DFT results

r2SCAN+rVV10 gives orthorhombic Ba₂CaLaSb₃ (space group Pnma) a ΔEf of -1.3 eV/atom.
r2SCAN meta-GGA predicts that ScAu4 (space group C2/c) has a ΔEf of -0.5 eV/atom. Experimentally, ScAu4 (I4/m) has a formation enthalpy of -286.5 kJ/mol, or -0.5939 eV/atom (high-temperature direct synthesis calorimetry).
r2SCAN meta-GGA predicts that trigonal CaZnAsH (space group P3m1) has a ΔEf of -0.8 eV/atom.
r2SCAN+rVV10 predicts that La3SbN (space group Pm-3m) has a ΔEf of -1.3 eV/atom.
r2SCAN meta-GGA predicts that cubic Nb₆PtCu (space group Pm3̄) has a ΔEf of -0.2 eV/atom.
r2SCAN+rVV10 predicts that tetragonal sodium aluminum bromide (space group I4̄2m) has a ΔEf of -1.4 eV/atom.
DFT (PBEsol) gives hexagonal V₂CrB₆ (space group P6/mmm) a ΔEf of -0.7 eV/atom.
r2SCAN meta-GGA predicts that orthorhombic Li₆Mg₂Si₃ (space group Immm) has a ΔEf of -0.2 eV/atom.